{"formula": "M-yttrium orthotantalate(021) surface", "case": "against: SiC", "xc": "band alignment (HSE06, as a correction to r2SCAN)", "HSE06 conduction band offset relative to cubic SiC [eV]": 2.16, "HSE06 valence band offset (hole barrier) from cubic SiC [eV]": 1.32, "lower of the electron and hole barrier heights from cubic SiC calculated with HSE06 [eV]": 1.32}
{"formula": "tetragonal Ti₃Al₅(104) surface", "sg": "P4/mmm", "xc": "DFT (r2SCAN)", "electron work function [eV]": 4.19}
{"formula": "claudetite II (diarsenic trioxide)", "xc": "r2SCAN+U", "volume [Å^3/atom]": 16.3, "measured": "volume = 16.34 Å³/atom (298 K, diffraction)"}
{"formula": "Ca2BiCrO6", "sg": "P21/c", "xc": "r2SCAN+U", "crystal density [g/cm3]": 5.97, "decomposition energy ΔEd (compound minus competing phases) [meV per atom]": 79}
{"formula": "NaCl-type lutetium monobismuthide", "xc": "r2SCAN+rVV10", "elongation of the equilibrium crystal shape": 1, "flatness of the equilibrium crystal shape": 1, "percentage area of the main crystallographic form in the equilibrium habit [%]": 100, "average surface energy of the equilibrium crystal shape [J m⁻²]": 0.713, "E_f of a 5 nm nanoparticle [eV/atom]": -0.734, "sphericity Ψ of the equilibrium particle shape": 0.81}
{"formula": "rhombohedral ordered In₀.₅Ga₀.₅O", "sg": "R3̄m", "xc": "DFT (r2SCAN)", "calculated energy gap [eV]": 0.00}
{"formula": "Bi3O3S", "sg": "R-3", "xc": "DFT (r2SCAN)", "volume [Å^3/atom]": 20.2}
{"formula": "monoclinic Co₃Ni₅(012) surface", "sg": "P2/m", "xc": "the study of adsorption in HSE06+D4 (starting from r2SCAN's structures)", "E_ads of OH (HSE06+D4) [eV]": -0.96, "HSE06+D4 adsorption energy of chlorine [eV]": -1.99, "HSE06-D4 adsorption energy of Cl relative to that of OH [eV]": -1.03}
{"formula": "trigonal Y₃Mg₂Tl", "sg": "P3̄m1", "xc": "DFT (r2SCAN)", "enthalpy of formation [eV/atom]": -0.26}
{"formula": "monoclinic HgAu₂SnTe₂Se₂", "sg": "C2", "xc": "HSEsol", "enthalpy of formation [eV/atom]": -0.16}
{"formula": "triclinic Ag₃BiTe₄", "sg": "P1̄", "xc": "r2SCAN+rVV10", "net spin moment [Bohr magnetons per atom]": 0.00}
{"formula": "monoclinic ordered GeTe₀.₅S₀.₅(100) surface", "sg": "P2₁/m", "xc": "r2SCAN+rVV10", "surface energy per unit area [J m⁻²]": 0.20}